DFT results

Crystal; Space group; Case; Theory; Result; experiment
Mo5IrAl2; P-4m2; -; r2SCAN; near-Fermi-level density of states (DOS, window half-width ≈ 0.2 eV) 0.591 states/eV per atom; -
CaAgAl4Ge2; R-3m; -; r2SCAN; near-Fermi-level density of states (DOS, window half-width ≈ 0.2 eV) 0.162 states/eV per atom; -
MoRhPt; I4mm; -; rSCAN; "near-Fermi-level density of states (DOS, window half-width ≈ 0.2 eV) 0.789 states/eV per atom; average electron speed at the Fermi level 5.006 10⁵ m/s"; -
CaMg6Sc; P-6m2; on the lattice of CaMg6Y; LDA; near-Fermi-level density of states (DOS, window half-width ≈ 0.2 eV) 0.751 states/eV per atom; -
RuCu8; I4/mmm; -; r2SCAN; near-Fermi-level density of states (DOS, window half-width ≈ 0.2 eV) 0.644 states/eV per atom; -
V2AlC; R-3m; -; PBEsol; "near-Fermi-level density of states (DOS, window half-width ≈ 0.2 eV) 0.812 states/eV per atom; average electron speed at the Fermi level 2.502 10⁵ m/s; shear modulus (VRH average) 75.51 GPa; E_VRH 197.9 GPa; stiffness matrix element C11 342.7 GPa; stiffness matrix element C12 84.11 GPa"; V2AlC (P63/mmc): shear modulus 116 GPa (polycrystal, ultrasonic speeds of sound), Young's modulus 277 GPa (polycrystal, ultrasonic speeds of sound)
Zr3Pt2RhZn3; P-62m; -; WC; near-Fermi-level density of states (DOS, window half-width ≈ 0.2 eV) 0.698 states/eV per atom; -
Zr6GaSb; Pm-3; on the lattice of Ta6GaSb; HSE06; near-Fermi-level density of states (DOS, window half-width ≈ 0.2 eV) 0.940 states/eV per atom; -
YPd2Sn; Fm-3m; -; PBEsol; "near-Fermi-level density of states (DOS, window half-width ≈ 0.2 eV) 0.515 states/eV per atom; average electron speed at the Fermi level 5.133 10⁵ m/s; unscreened plasma energy averaged over polarisation directions 4.404 eV; product of resistivity and electron mean free path, averaged over directions 14.35 10⁻¹⁶ Ω m²"; -
CaAg5Ga; I-4m2; -; LAK; near-Fermi-level density of states (DOS, window half-width ≈ 0.2 eV) 0.379 states/eV per atom; -
ZrZnSn2; P4/mmm; under 1.5 GPa pressure; MS-PBEl; "near-Fermi-level density of states (DOS, window half-width ≈ 0.2 eV) 0.514 states/eV per atom; average electron speed at the Fermi level 7.007 10⁵ m/s"; -
Ir2Rh2Cu; Cm; under 5 GPa pressure; HISS; near-Fermi-level density of states (DOS, window half-width ≈ 0.2 eV) 0.697 states/eV per atom; -
Ti2RuMoC4; P2/m; -; PBEsol; "near-Fermi-level density of states (DOS, window half-width ≈ 0.2 eV) 0.345 states/eV per atom; shear modulus (VRH average) 188.2 GPa; E_VRH 470.5 GPa; Hill-averaged Poisson ratio 0.250; polycrystalline P-wave velocity 8.862 km s⁻¹; transverse wave speed cT in a polycrystalline solid 5.117 km s⁻¹"; -
Ti6AlSb2; P-62m; -; BLYP; near-Fermi-level density of states (DOS, window half-width ≈ 0.2 eV) 0.490 states/eV per atom; -
RuCoNiAl3; P4mm; -; r2SCAN; "near-Fermi-level density of states (DOS, window half-width ≈ 0.2 eV) 0.346 states/eV per atom; unscreened plasma energy averaged over polarisation directions 4.138 eV; bare in-plane plasma frequency ωp,ab 4.421 eV; product of resistivity and electron mean free path, averaged over directions 15.94 10⁻¹⁶ Ω m²; in-plane ρ0 × λ (⊥ c) 13.24 10⁻¹⁶ Ω m²; ρλ figure of merit for c-axis transport 26.86 10⁻¹⁶ Ω m²"; -
Pt2CuGa; P4/mmm; -; HISS; "near-Fermi-level density of states (DOS, window half-width ≈ 0.2 eV) 0.174 states/eV per atom; average electron speed at the Fermi level 8.208 10⁵ m/s"; -
TaCoIrAl; Pmmm; fixed TaRuIrAl cell; r2SCAN; "near-Fermi-level density of states (DOS, window half-width ≈ 0.2 eV) 0.358 states/eV per atom; average electron speed at the Fermi level 5.207 10⁵ m/s; electron spin polarization in an energy window around EF 55.96 %; maximum spin magnetic moment on a single atom 1.579 μB"; -
PtZn2Al; P63/mmc; -; BLYP; near-Fermi-level density of states (DOS, window half-width ≈ 0.2 eV) 0.214 states/eV per atom; -
BaSr; Pm-3m; -; PBEsol; "near-Fermi-level density of states (DOS, window half-width ≈ 0.2 eV) 1.364 states/eV per atom; average electron speed at the Fermi level 2.731 10⁵ m/s; unscreened plasma energy averaged over polarisation directions 2.524 eV; product of resistivity and electron mean free path, averaged over directions 30.07 10⁻¹⁶ Ω m²"; -
HfNb2RuN4; P3m1; -; PBEsol; near-Fermi-level density of states (DOS, window half-width ≈ 0.2 eV) 0.319 states/eV per atom; -
NiAl; P6_3/mmc; -; r2SCAN; "near-Fermi-level density of states (DOS, window half-width ≈ 0.2 eV) 0.336 states/eV per atom; average electron speed at the Fermi level 7.668 10⁵ m/s"; -
V3C2N; Immm; +1.5% (001) biaxial strain; HISS; "near-Fermi-level density of states (DOS, window half-width ≈ 0.2 eV) 0.385 states/eV per atom; strain energy per atom 9.195 meV/atom; average of the two in-plane principal stresses (tension taken as positive) 11.34 GPa"; -
SrLaInSn; F-43m; -; HSE06; "near-Fermi-level density of states (DOS, window half-width ≈ 0.2 eV) 0.510 states/eV per atom; average electron speed at the Fermi level 7.048 10⁵ m/s"; -
SnZrSe3Te; P3m1; -; LDA; near-Fermi-level density of states (DOS, window half-width ≈ 0.2 eV) 0.164 states/eV per atom; -
Au2P2Se3O; Cm; -; HSE06+D3(BJ); "near-Fermi-level density of states (DOS, window half-width ≈ 0.2 eV) 0.126 states/eV per atom; shear modulus (VRH average) 16.26 GPa; E_VRH 43.02 GPa; Hill-averaged Poisson ratio 0.323; polycrystalline P-wave velocity 2.956 km s⁻¹; transverse wave speed cT in a polycrystalline solid 1.510 km s⁻¹"; -
RePd2; Cmcm; on the lattice of ReNi2; r2SCAN+SOC; near-Fermi-level density of states (DOS, window half-width ≈ 0.2 eV) 0.549 states/eV per atom; -
Zr2NbTe2; I4/mmm; -; r2SCAN+D3(BJ); "near-Fermi-level density of states (DOS, window half-width ≈ 0.2 eV) 0.502 states/eV per atom; shear modulus (VRH average) 37.92 GPa; E_VRH 93.03 GPa; stiffness matrix element C11 161.1 GPa; stiffness matrix element C12 88.97 GPa; stiffness matrix element C13 15.78 GPa"; -
MnFeO2; P4/mmm; -; vdW-DF-cx; "near-Fermi-level density of states (DOS, window half-width ≈ 0.2 eV) 0.643 states/eV per atom; average electron speed at the Fermi level 3.711 10⁵ m/s; electron spin polarization in an energy window around EF -32.31 %; maximum spin magnetic moment on a single atom 3.268 μB"; -
ZrW2B2; I4/mmm; -; LDA+SOC; near-Fermi-level density of states (DOS, window half-width ≈ 0.2 eV) 0.294 states/eV per atom; -
LaPdZn2; R3m; -; r2SCAN; "near-Fermi-level density of states (DOS, window half-width ≈ 0.2 eV) 0.644 states/eV per atom; average electron speed at the Fermi level 4.171 10⁵ m/s"; -
NbMoSeTe3; P3m1; -; LDA; near-Fermi-level density of states (DOS, window half-width ≈ 0.2 eV) 0.597 states/eV per atom; -
Ni3CuAl2; P3m1; -; WC; "near-Fermi-level density of states (DOS, window half-width ≈ 0.2 eV) 0.913 states/eV per atom; electron spin polarization in an energy window around EF -25.86 %; maximum spin magnetic moment on a single atom 0.316 μB"; -